With SevenNet-0 (machine-learned potential), we obtain for Na2MgCdF6 [R3] a mean atomic volume of 13.8 Å³ per atom.
Calculations on Na2RbAsF6 [Fm-3m] with r2SCAN yield a mean atomic volume of 19.5 Å³ per atom.
Calculations on Sn3Zn4SeTe6 [C2/m] with r2SCAN yield a mean atomic volume of 26.7 Å³ per atom.
With r2SCAN, we obtain for wurtzite CdTe (-0.8% (10-10) biaxial strain) a mean atomic volume of 35.0 Å³ per atom. When unstrained CdTe (F-43m) is measured, the volume is 34.01 Å³/atom (diffraction).
Calculations on AsCl3 [R-3] with LDA yield a mean atomic volume of 24.1 Å³ per atom.
With GAM, we obtain for Ta5Mn4Ni [P4/mmm] (+2% (001) biaxial strain) a mean atomic volume of 14.6 Å³ per atom.
Calculations on Mg3SSe2 [Immm] with r2SCAN yield a mean atomic volume of 19.4 Å³ per atom.
With GAM, we obtain for InAlTe2 [Cm] (-1.5% uniaxial strain along [100]) (remark: doubtful: it relaxed to a cell whose proportions differ from the given one's by over 8%) a mean atomic volume of 39.0 Å³ per atom.
With PBEsol, we obtain for Ta2Mn3Al [P4/mmm] (-2.4% biaxial strain in the (110) plane) a mean atomic volume of 13.1 Å³ per atom.
Calculations on TiSn3S8 [P3m1] with SevenNet-l3i5+D3(BJ) (machine-learned potential) yield a mean atomic volume of 21.7 Å³ per atom.
With r2SCAN, we obtain for LiZn2ScO4 [Aem2] a mean atomic volume of 12.0 Å³ per atom.
With r2SCAN, we obtain for MgIn2S4 [I422] (under 4 GPa) a mean atomic volume of 21.2 Å³ per atom. In the lab, MgIn2S4 (Fd-3m) at ambient pressure shows a volume of 21.80 Å³/atom (diffraction).
With MS2, we obtain for bcc Si [Im-3m] a mean atomic volume of 14.2 Å³ per atom. Measurements on Si (Fd-3m) find a volume of 20.02 Å³/atom (300 K, diffraction).
Calculations on Ga5Al3Se5S3 [P3m1] (under 6 GPa) with r²SCAN+D3(BJ) yield a mean atomic volume of 20.7 Å³ per atom.
With PET-OMat-S (machine-learned potential), we obtain for CeNi2P2 [I4/mmm] (-0.8% (100) biaxial strain) a mean atomic volume of 14.5 Å³ per atom.
Calculations on WTiS2Se2 [P-6m2] (+2.4% (0001) biaxial strain) with LDA yield a mean atomic volume of 19.1 Å³ per atom.
Calculations on RuIn3 [P42/mnm] with BLYP yield a mean atomic volume of 25.0 Å³ per atom.
With PBEsol, we obtain for Zr2MnCu [I4/mmm] a mean atomic volume of 16.1 Å³ per atom.
Calculations on ScZn3AlO6 [R3m] (-1.5% biaxial strain in the (11-20) plane) with PBEsol yield a mean atomic volume of 11.0 Å³ per atom.
Calculations on Cu2InAlO4 [P2/m] with MACE-MPA-0 (machine-learned potential) yield a mean atomic volume of 12.3 Å³ per atom.
With PBEsol, we obtain for LaIr2Zn2 [I4/mmm] a mean atomic volume of 18.5 Å³ per atom.
With MACE-MPA-0 (machine-learned potential), we obtain for SrCd2YTe4 [P2/m] a mean atomic volume of 32.8 Å³ per atom.
With r2SCAN, we obtain for ordered Al2Te0.5Se2.5 [C2] a mean atomic volume of 21.6 Å³ per atom.
With r2SCAN, we obtain for Ta3MoN2 [P3m1] (+1.5% (0001) biaxial strain) a mean atomic volume of 13.2 Å³ per atom.
With GAM, we obtain for Mg3Cd3S4Se2 [P3m1] a mean atomic volume of 26.4 Å³ per atom.
Calculations on stannite-type CuMn2InSe4 with r²SCAN+rVV10 yield a mean atomic volume of 24.3 Å³ per atom.
Calculations on PbTe [P63/mmc] (input structure: wurtzite (B4)) with GFN1-xTB (tight binding) yield a mean atomic volume of 37.8 Å³ per atom. As measured, PbTe (Fm-3m) has a volume of 33.60 Å³/atom (diffraction).
With r2SCAN, we obtain for SrMgAg4Sn2 [R-3m] a mean atomic volume of 22.4 Å³ per atom.
With r2SCAN, we obtain for VIrGe [P-42m] a mean atomic volume of 16.5 Å³ per atom.
Calculations on ordered Sc0.75In0.25N [Pm-3m] (+2% (001) biaxial strain) with LDA yield a mean atomic volume of 11.6 Å³ per atom.
Calculations on MgAl2SnO6 [P-3m1] with rev-vdW-DF2 yield a mean atomic volume of 11.3 Å³ per atom.
With SevenNet-l3i5 (machine-learned potential), we obtain for Ge2SnSi3C6 [P1] a mean atomic volume of 12.4 Å³ per atom.